Simulation summary

Crystal  Symmetry  System  Theory  Remark  Result  experimental value
AlPtTa  P6₃/mmc, No. 194  -  HSE06  -  calculated energy gap 0.00 eV  -
Au4SiO8  P-4m2  -  r2SCANh  -  mean atomic volume 13.8 Å^3/atom  -
ordered Cs₂BeSn₀.₅Ge₀.₅Te₄  F222, No. 22  -  r2SCAN+rVV10  -  magnetization M 0.00 μB/atom  -
CaN₄Na  P4/mmm, No. 123  -  PBEsol  -  magnetization M 0.00 μB/atom  -
AlAs₄GaHgSi  P-42₁m, No. 113  -  HSE06  -  HSE06 BTE mean free path Λ50 at 50% thermal conductivity accumulation at room temperature 202.0 nm; mean phonon thermal conductivity κph at room temperature for isotopically pure material (Boltzmann transport, HSE06) 7.61 W/(m K); relative contribution of four-phonon processes to the scattering of heat-carrying modes at room temperature, from the Boltzmann transport equation with HSE06 13.2 %; HSE06 lattice thermal conductivity for 50 nm grains normalized to the bulk value at room temperature 36 %  -
FeNa₂O₄Rh  P2/m, No. 10  -  r2SCAN+U  -  largest atomic magnetic moment 4.00 μ_B; saturation magnetization 0.00 T; min(E_non-FM) − EFM -1 meV per magnetic atom  -
yttrium orthovanadate (YVO₄)  I4₁/amd, No. 141  temperature: 300  Boltzmann equation in PET-MAD, on a structure that the potential relaxed and DFT didn't  -  average phonon thermal conductivity at room temperature from Boltzmann transport with an ML potential 9.40 W/(m K); largest principal value of the lattice thermal conductivity tensor at room temperature (machine learning interatomic potential, phonon BTE) 13.28 W/(m K); smallest principal value of the MLIP-based BTE lattice thermal conductivity tensor at room temperature 7.46 W/(m K); ratio of κL along the most conductive direction to that along the least conductive at room temperature (Boltzmann transport, ML interatomic potential) 1.78; average isotopically pure lattice thermal conductivity at room temperature (BTE, machine-learning potential) 9.42 W/(m K); mean frequency-normalised phonon linewidth at room temperature from MLIP-based Boltzmann transport 1.79 %  thermal conductivity 8.9 W/(m K) (in the basal plane, 295 K, quasi-one-dimensional flash method)
ordered Na₀.₅Li₀.₅C₆  Pmmm, No. 47  -  r2SCAN  -  magnetization M 0.00 μB/atom  -
AgAlAuGaTe₄  I-4, No. 82  temperature: 600, bands: hse06, carriers: holes, doping: 19  strained cells' levels (r2SCAN, without spin-orbit coupling)  -  valence-band deformation potential 2.2 eV  -
Zn3SeS2  Cc  -  r2SCAN  -  formation energy from the elements -0.93 eV atom⁻¹  -
ordered RbIn₀.₅Al₀.₅Sn₂  P2₁, No. 4  (1 0 0) surface plane  r2SCAN  -  ionization potential 2.79 eV  -
N₂Sc₃  P-3m1, No. 164  -  r2SCAN  -  intrinsic resistivity at 300 K 20.8 μΩ cm  -
Cs₂CuTe₄V  Pca2₁, No. 29  -  r2SCAN  -  formation energy from the elements -0.77 eV atom⁻¹  -
BaPbV2O7  Cc  -  r2SCAN+rVV10  -  shear elastic modulus 14 GPa; Young modulus 39 GPa  -
Li3Sn3S8  R-3m  -  r2SCAN+rVV10  -  formation energy from the elements -0.77 eV atom⁻¹  -
AuLa₅Te₄  I4/m, No. 87  (0 0 1) surface plane  r2SCAN  -  WF 2.91 eV  -
Si2C3H6  Fd-3m  -  HSE06  -  magnetization M 0.00 μB/atom  -
InGaSb2  I-42d  -  r2SCAN  -  calculated minimum direct band gap 0.16 eV  Ga0.5In0.5Sb (alloy, F-43m): band gap 0.43 eV
CuSeF  P-1  (012) surface  r2SCAN  -  E_surf 0.34 J/m^2  -
baddeleyite-type niobium oxynitride  -  -  HSE06  -  magnetization M 0.00 μB/atom  -
BGa₉Ge₅N₂₀Zn₅  I-4, No. 82  -  r2SCAN  -  formation energy from the elements -0.48 eV atom⁻¹  -
O₅Sn₂Zn  Cmcm, No. 63  -  HSE06, with r2SCAN's spin-orbit correction  -  calculated absorber energy bandgap (Eg) in the photodiode 2.82 eV  -
Mg₄O₅V  I4/m, No. 87  temperature: 300  Boltzmann equation in r2SCAN+U  without scattering by spins  mean phonon thermal conductivity κph at room temperature calculated using r2SCAN with a Hubbard U correction 33.4 W/(m K); r2SCAN+U BTE phonon thermal conductivity κph in the direction of poorest heat conduction at room temperature 33.01 W/(m K); r2SCAN+U Boltzmann-transport phonon thermal conductivity anisotropy factor (highest/lowest direction) at room temperature 1.03  -
ISb₂Te₂  I4/mmm, No. 139  -  optB86b-vdW  -  calculated density 5.91 g/cc; decomposition energy ΔEd (compound minus competing phases) 77 meV atom⁻¹; total DOS at the Fermi energy 0.28 per eV per atom  -
ZrRuTe  F-43m  temperature: 300  r2SCAN+rVV10  -  largest principal value of the r2SCAN BTE lattice thermal conductivity tensor at room temperature 19.35 W/(m K); average LTC at room temperature excluding isotope scattering, from r2SCAN Boltzmann transport calculations 21.26 W/(m K); r2SCAN BTE 4ph share of heat-carrying phonon scattering at room temperature 4.2 %; thermal-conductivity-weighted median phonon mean free path at room temperature from r2SCAN BTE calculations 54.8 nm; κ_lat along the a axis at room temperature from the phonon Boltzmann equation in r2SCAN 19.35 W/(m K); phonon thermal conductivity along b at room temperature from r²SCAN Boltzmann transport calculations 19.35 W/(m K)  -
lutetium oxyselenide (Lu₂O₂Se)  P-3m1, No. 164  -  r2SCAN+rVV10  -  mean atomic volume 16.0 Å^3/atom  -
CrF₆Li₃  P2₁/c, No. 14  -  r2SCAN+U  -  formation energy from the elements -3.13 eV atom⁻¹  -
CsInRbSb₂  Pnma, No. 62  -  HSE06  -  calculated energy gap 1.27 eV  -
KNdO₆Ti₂  Fm-3m, No. 225  gap: G0W0  the Bethe-Salpeter equation (on r2SCAN's bands)  -  BSE-calculated electron–hole binding energy of the lowest-lying spin-singlet exciton 0.280 eV; offset above S1 of the lowest singlet exciton that is not optically dark 0.000 meV; energy of the lowest singlet exciton relative to the lowest triplet 9.2 meV  -
ordered SbBr₂.₅Cl₀.₅  P1, No. 1  (1 0 -2) surface plane  r2SCAN+rVV10  -  E_surf 0.12 J/m^2  -
Cu3Au-type HfPt₃  -  (2 2 1) surface plane  r2SCAN  -  E_surf 2.23 J/m^2  -
Ag₄Li₅Sb₃  I-4m2, No. 119  -  r2SCAN  -  formation energy from the elements -0.40 eV atom⁻¹  -